Calculated properties

Formula  Space group  System  observed  Theory  Remark  Result
lead titanium tin oxide (Pb<sub>2</sub>TiSnO<sub>6</sub>)  Pmm2  -  -  LDA  -  computed VBM–CBM gap 1.92 eV
zirconium sulfide (ZrS<sub>2</sub>)  P-3m1  -  band gap 1.68 eV (C6, indirect)  HSE06  -  computed VBM–CBM gap 1.43 eV
cadmium mercury telluride (CdHgTe<sub>2</sub>)  P3m1  uniaxial strain ∥ [11-20]: +1%  -  PBE  -  cell volume per atom 37.3 Å^3/atom
CoCu3AgCd3  P4mm  -  -  PET-OMat-S (machine-learned potential)  not the ground state  C<sub>44</sub> 47.19 GPa
iridium palladium nickel silicide (Ir<sub>2</sub>PdNiSi<sub>4</sub>)  Pm  -  -  MACE-MPA-0 (machine-learned potential)  -  incompressibility 174 GPa
SSeW  -  2D sheet, uniaxial ΔL/L<sub>0</sub> = +1% along the in-plane direction orthogonal to a shortest lattice vector  -  RPBE  -  electron affinity (EA) 3.53 eV
tungsten molybdenum oxide (WMoO<sub>6</sub>)  P4mm  -  -  r²SCAN  doubtful: it includes the strain energy of another functional's geometry  E<sub>form</sub> -2.19 eV/atom
magnesium zinc oxide (MgZnO<sub>2</sub>)  Cm  Cm configuration  -  PBE  -  calculated density 4.117 g/cc; average nearest-neighbour interatomic distance 1.988 Å
platinum nickel silicide (Pt<sub>3</sub>NiSi<sub>4</sub>)  Pm  biaxially strained by -2% in the (001) plane  -  PBE  -  unit-cell parameter a 5.390 Å; lattice parameter b 3.498 Å; unit-cell parameter c 6.070 Å; calculated density 10.97 g/cc; average nearest-neighbour interatomic distance 2.386 Å; d<sub>min</sub>(Si–first shell) 2.351 Å
AsGa<sub>2</sub>Sb  P3m1  lattice parameters set to In<sub>2</sub>AsSb values  -  PBEsol  -  average DOS within approximately ±0.2 eV of the Fermi level 0.071 states/eV per atom
La-Li compound LaLi<sub>2</sub>  P6/mmm  -  -  PET-MAD-S 1.6 (machine-learned potential)  -  C<sub>44</sub> 8.82 GPa; Poisson's ratio (Voigt–Reuss–Hill average) 0.279; longitudinal sound speed in the polycrystalline material 3.133 km/s; S-wave velocity of the polycrystalline material 1.734 km/s; Debye temperature from elastic wave velocities 192.8 K
gallium aluminum oxide (Ga<sub>3</sub>AlO<sub>6</sub>)  R3  -  -  PBE  doubtful: it includes the strain energy of another functional's geometry  E<sub>form</sub> -2.16 eV/atom
titanium nickel silicide (Ti<sub>3</sub>NiSi<sub>4</sub>)  Pm  biaxially strained by +0.75% in the (001) plane  -  PBEsol  -  cell volume per atom 13.8 Å^3/atom
GeO<sub>4</sub>Zr  I-4m2  at 6 GPa  -  r²SCAN  -  hole effective mass (harmonic mean over directions) 4.571 m₀
barium hafnium titanium oxide (Ba<sub>2</sub>HfTiO<sub>6</sub>)  Fm-3m  -  -  SevenNet-l3i5 (machine-learned potential)  -  incompressibility 160 GPa
InGaAl2N4  P3m1  -  -  PBE  -  cell volume per atom 12.2 Å^3/atom
Bi<sub>5</sub>SbTe<sub>6</sub>  P3m1  -  -  r2SCAN+rVV10  doubtful: it includes the strain energy of another functional's geometry  E<sub>form</sub> -0.19 eV/atom
tantalum germanide (TaGe)  I4<sub>1</sub>md  -  -  LDA  -  average DOS within approximately ±0.2 eV of the Fermi level 0.848 states/eV per atom; Fermi-surface average of v<sub>F</sub> 2.417 10⁵ m/s
B3 OZn  -  shear strain of +3.6% between the [001] and [110] directions  -  LDA  -  lowest optical phonon frequency at Γ (imaginary shown as negative) 398.4 cm⁻¹
tungsten molybdenum sulfide (W<sub>3</sub>MoS<sub>8</sub>)  P-6m2  shear strain of +3.6% between the [0001] and [11-20] directions  -  GFN1-xTB (tight binding)  doubtful: it relaxed to a cell whose proportions differ from the given one's by over 8%  ΔE vs. the undeformed cell 0.697 meV/atom; shear component of the stress tensor 0.341 GPa
hafnium titanium vanadium sulfide (HfTi<sub>2</sub>VS<sub>8</sub>)  P2/m  -  -  r²SCAN  -  net spin moment 0.08 μ_B/atom
SnC  P63mc  -  -  PBE  -  electron band mass 0.07 m₀
Co  Fm-3m  -  volume 11.13 Å³/atom (291 K, diffraction)  PBE  -  cell volume per atom 10.9 Å^3/atom
lanthanum yttrium oxide (LaYO<sub>3</sub>)  P3m1  -  -  PBE  -  lowest optical phonon frequency at Γ (imaginary shown as negative) 112.7 cm⁻¹; average ε<sub>∞</sub> 4.612; directionally averaged long-wavelength refractive index 2.148; extraordinary minus ordinary refractive index -0.046